Simulation summary

We ran HSE06 on GeSe2 (I-42d) (-0.5% biaxial strain in the (110) plane) and found that its unit cell dimension a is 6.012 Å, its length of lattice vector c is 9.470 Å, its density is 4.475 g cm⁻³, its mean nearest-neighbour distance is 2.368 Å, its shortest bond length from Ge to its first coordination sphere is 2.368 Å and its longest Ge–X distance (X = first-shell neighbor) is 2.368 Å. As measured, unstrained GeSe2 (I-42d) has a = 5.731, c = 9.691 Å (powder X-ray diffraction). As measured, unstrained GeSe2 (layered, α-GeS2 type, P21/c) has a density of 4.39 g/cm³.
We ran rev-vdW-DF2 on triclinic P4SeO7 (P-1) (at 4 GPa) and found that its unit cell dimension a is 6.241 Å, its b-axis lattice constant is 6.867 Å, its length of lattice vector c is 7.709 Å, its density is 3.292 g cm⁻³, its mean nearest-neighbour distance is 1.624 Å and its shortest bond length from O to its first coordination sphere is 1.464 Å.
We ran r²SCAN on ScHfPt4Si2 (Amm2) and found that its unit cell dimension a is 6.910 Å, its b-axis lattice constant is 3.791 Å, its length of lattice vector c is 9.697 Å, its density is 13.86 g cm⁻³ and its mean nearest-neighbour distance is 2.500 Å.
We ran r²SCAN on Pb7STe6 (R-3m) and found that its unit cell dimension a is 4.565 Å, its length of lattice vector c is 78.19 Å, its density is 7.938 g cm⁻³, its mean nearest-neighbour distance is 3.212 Å, its shortest bond length from Pb to its first coordination sphere is 3.056 Å and its longest Pb–X distance (X = first-shell neighbor) is 3.263 Å.
When orthorhombic YScTi2V2Ir4 (C222) (-3% biaxial strain in the (001) plane) is calculated with r²SCAN, the unit cell dimension a is 5.742 Å, the b-axis lattice constant is 10.03 Å, the length of lattice vector c is 6.139 Å, the density is 10.34 g cm⁻³, the mean nearest-neighbour distance is 2.584 Å and the shortest bond length from V to its first coordination sphere is 2.444 Å.
We ran r²SCAN on monoclinic In3Al2P5 (C2/m) (-2.4% biaxial strain in the (001) plane) and found that its unit cell dimension a is 12.24 Å, its b-axis lattice constant is 3.654 Å, its length of lattice vector c is 9.402 Å, its density is 5.015 g cm⁻³, its mean nearest-neighbour distance is 2.560 Å and its shortest bond length from Al to its first coordination sphere is 2.488 Å.
When tetragonal TaAg8 (I4/mmm) (-1.6% biaxial strain in the (001) plane) is calculated with PBEsol, the unit cell dimension a is 8.684 Å, the length of lattice vector c is 3.977 Å, the density is 11.56 g cm⁻³, the mean nearest-neighbour distance is 2.841 Å, the shortest bond length from Ag to its first coordination sphere is 2.835 Å and the longest Ag–X distance (X = first-shell neighbor) is 2.922 Å.
We ran r²SCAN on B2 TiRu (Pm-3m) and found that its unit cell dimension a is 3.070 Å, its density is 8.551 g cm⁻³, its mean nearest-neighbour distance is 2.658 Å, its shortest bond length from Ru to its first coordination sphere is 2.658 Å and its longest Ru–X distance (X = first-shell neighbor) is 2.658 Å. When it is measured, a = 3.06 Å (CsCl type).
We ran r²SCAN on BaSrIrMg (R3m) (+1.2% biaxial strain in the (0001) plane) and found that its unit cell dimension a is 4.603 Å, its length of lattice vector c is 24.87 Å, its density is 4.819 g cm⁻³, its mean nearest-neighbour distance is 2.997 Å, its shortest bond length from Ba to its first coordination sphere is 3.388 Å and its longest Ba–X distance (X = first-shell neighbor) is 3.410 Å.
We ran r²SCAN on rhombohedral Hf2V3Co (R-3m) and found that its unit cell dimension a is 5.096 Å, its length of lattice vector c is 12.34 Å, its density is 10.21 g cm⁻³, its mean nearest-neighbour distance is 2.671 Å, its shortest bond length from Hf to its first coordination sphere is 2.955 Å and its longest Hf–X distance (X = first-shell neighbor) is 3.112 Å.
When monoclinic NbVO5 (Cc) (+3% uniaxial strain along [010]) is calculated with r²SCAN, the unit cell dimension a is 12.27 Å, the b-axis lattice constant is 4.924 Å, the length of lattice vector c is 5.459 Å, the density is 4.660 g cm⁻³, the mean nearest-neighbour distance is 1.774 Å and the shortest bond length from O to its first coordination sphere is 1.628 Å.
When Sr2UCu2S5 (C2/m) is calculated with PBEsol, the unit cell dimension a is 12.89 Å, the b-axis lattice constant is 3.902 Å, the length of lattice vector c is 9.166 Å, the density is 5.636 g cm⁻³, the mean nearest-neighbour distance is 2.454 Å and the angle between the a and c axes of the conventional cell is 116.4 deg.
When rhombohedral SnSb6Te10 (R-3m) is calculated with r2SCAN+D3(BJ), the unit cell dimension a is 4.301 Å, the length of lattice vector c is 103.8 Å, the density is 6.363 g cm⁻³ and the mean nearest-neighbour distance is 3.040 Å.
We ran r²SCAN on rhombohedral MgZn4Se2Te3 (R3m) (+1% uniaxial strain along [11-20]) and found that its unit cell dimension a is 4.234 Å, its length of lattice vector c is 52.19 Å, its density is 5.046 g cm⁻³, its mean nearest-neighbour distance is 2.558 Å, its shortest bond length from Se to its first coordination sphere is 2.453 Å and its longest Se–X distance (X = first-shell neighbor) is 2.557 Å.
We ran PBEsol on Cd5S2Se2Te (P-1) and found that its unit cell dimension a is 3.953 Å, its b-axis lattice constant is 6.893 Å, its length of lattice vector c is 8.911 Å, its density is 6.806 g cm⁻³ and its mean nearest-neighbour distance is 2.708 Å.
We ran HSE06 on monoclinic caesium bismuth telluride (C2/m) and found that its unit cell dimension a is 52.28 Å, its b-axis lattice constant is 4.409 Å, its length of lattice vector c is 14.69 Å, its density is 6.926 g cm⁻³, its mean nearest-neighbour distance is 3.107 Å and its angle between the a and c axes of the conventional cell is 100.7 deg. Experimentally, it has a = 51.92, b = 4.402, c = 14.512 Å (single crystal, 293 K, single-crystal X-ray diffraction, on the paper's own axes) and a density of 7.088 g/cm³ (single crystal, 293 K, X-ray density, single-crystal X-ray diffraction).